At the r²SCAN+rVV10 on rescaled PBEsol geometries level, the (221) surface of CoSi2 (fluorite structure, unreconstructed, terrace ending in a whole Si-Co-Si layer, vicinal to (111), second lowest-energy edge termination in PBEsol at midway chemical potentials, whose least coordinated atom is Si with 4 neighbours, with 1 more Si atom per period than the crystal and its terraces would have) (remark: not checked against measurements) shows a work function φ of 5.28 eV.
According to r²SCAN on r²SCAN+rVV10 geometries, the clean (110) surface of IrO2 (remark: the thin slab distorts) has a work function φ of 6.10 eV.
According to r²SCAN+rVV10 on rescaled PBEsol geometries, the (5 -1 1) surface plane of AlNi [Pm-3m] (unreconstructed, vicinal to Al-ended (100), lowest-energy edge termination in PBEsol at midway chemical potentials, whose least coordinated atom is Al with 7 neighbours, with 1 fewer Al atom per period than the crystal and its terraces would have) (remark: not checked against measurements) has a work function φ of 4.22 eV.
According to DFT-PBEsol, the (320) surface of AlRu [Pm-3m] (unreconstructed, vicinal to (110), second lowest-energy edge termination in PBEsol at midway chemical potentials, whose least coordinated atom is Ru with 8 neighbours, with 0.5 fewer Al atoms per period than the crystal and its terraces would have) (remark: not checked against measurements) has a work function φ of 4.63 eV.
At the rev-vdW-DF2 level, the (101) surface of Rh2Si [Pnma] (outer planes as cut: Rh/Si/Rh/Rh at depths of 0.0/0.4/0.6/0.8 Å, axes: 5.5 × 3.9 × 7.4 Å) (remark: not checked against measurements) shows a work function φ of 5.00 eV.
At the DFT-PBEsol level, a pseudomorphic Pd overlayer on Cu(100) at 1 ML coverage (remark: the added element's arrangement is assumed) shows a work function φ of 5.21 eV.
According to LDA on rescaled PBEsol geometries, the (1 1 -2 14) surface plane of Ru [P63/mmc] (unreconstructed, vicinal to (0001)) (remark: not checked against measurements) has a work function φ of 5.05 eV.
According to RPBE//rev-vdW-DF2, the (100) surface of Al3Sc [Pm-3m] (outer planes as cut: AlSc/Al2/AlSc/Al2 at depths of 0.0/2.0/4.1/6.1 Å) (remark: not checked against measurements) has a work function φ of 3.61 eV.
According to RPBE, W(110) with Al in a quarter of its top layer (remark: the added element's arrangement is assumed) has a work function φ of 4.56 eV.
According to RPBE//rev-vdW-DF2, the (110) surface of AlPd [P213] (outer planes as cut: Al/AlPd/Pd/Pd at depths of 0.0/0.7/1.4/1.7 Å) (remark: not checked against measurements) has a work function φ of 4.43 eV.
According to DFT-PBEsol, the (201) surface of TiN [Fm-3m] (unreconstructed, vicinal to (100)) (remark: not checked against measurements) has a work function φ of 3.03 eV. Experimentally, TiN (Fm-3m) has a work function of 3.75 eV.
At the r²SCAN+rVV10//rev-vdW-DF2 level, the (110) surface of Mo [Im-3m] (remark: not checked against measurements) shows a work function φ of 4.69 eV. Experimentally, it has a work function of 4.95 eV ((110) face).
According to optB88-vdW//rev-vdW-DF2, the (100) surface of PtSi [Pnma] (outer planes as cut: Si/Si/Pt/Pt at depths of 0.0/0.8/1.8/1.9 Å, axes: 5.7 × 3.6 × 6.0 Å) (remark: not checked against measurements) has a work function φ of 5.17 eV. As measured, PtSi (Pnma) has a work function of 4.97 eV.
At the RPBE on rescaled PBEsol geometries level, the (111) surface of Rh [Fm-3m] (unreconstructed) (remark: not checked against measurements) shows a work function φ of 4.96 eV. Measurements on it find a work function of 5.4 eV (fcc, (111) face).
At the optB88-vdW//rev-vdW-DF2 level, the (011) surface of Ni2Si [Pnma] (outer planes as cut: Si2/Si2/Ni2/Ni2 at depths of 0.0/0.9/1.1/1.9 Å, axes: 5.0 × 3.7 × 7.0 Å) (remark: not checked against measurements) shows a work function φ of 4.99 eV. As measured, Ni2Si (Pnma) has a work function of 4.94 eV.
According to rev-vdW-DF2, the (310) surface of CoSi [P213] (outer planes as cut: Si/Si/Co/Si at depths of 0.0/0.2/0.3/0.6 Å) (remark: not checked against measurements) has a work function φ of 4.96 eV. Measurements on CoSi (P213) find a work function of 4.87 eV (polycrystal).